Simulation summary

crystal, symmetry, case, theory, result, observed
C₅FeSe₅, C2/c, -, r2SCAN+rVV10, hole mass (harmonic mean over directions) 1.164 m_e, -
Ti₄CrN₅, R3̄m, in the Hf₄CrN₅ lattice, PBEsol+DMFT, largest lasting moment of a d shell in the paramagnet 2.845 μB; largest instantaneous moment of a d shell 3.074 μB, -
cubic BaSnO3, Pm-3m, at 2 GPa, LDA, volume 13 Å³ per atom, BaSnO3 (Pm-3m) at ambient pressure: volume 13.87 Å³/atom (diffraction)
kesterite-type Cu₂ZnGeTe₄, -, under 1.5 GPa, HSE06, calculated band gap 0.6 eV, -
La2YSnSb, Pmc21, -, PBEsol, volume 30 Å³ per atom, -
Rb₂AgCl, Cmcm, -, GAM, volume 41 Å³ per atom, -
CaZrSeO₆, P312, under biaxial strain of -1.6% in the (112̄0) plane, HSE06, "calculated smallest direct gap 4.109 eV; energy relative to the unstrained cell 4.273 meV/atom; mean in-plane stress, positive in tension -2.867 GPa", -
PtPdNi₅, Imm2, -, PET-OMat-S (machine-learned potential), formation energy 0.0 eV per atom, -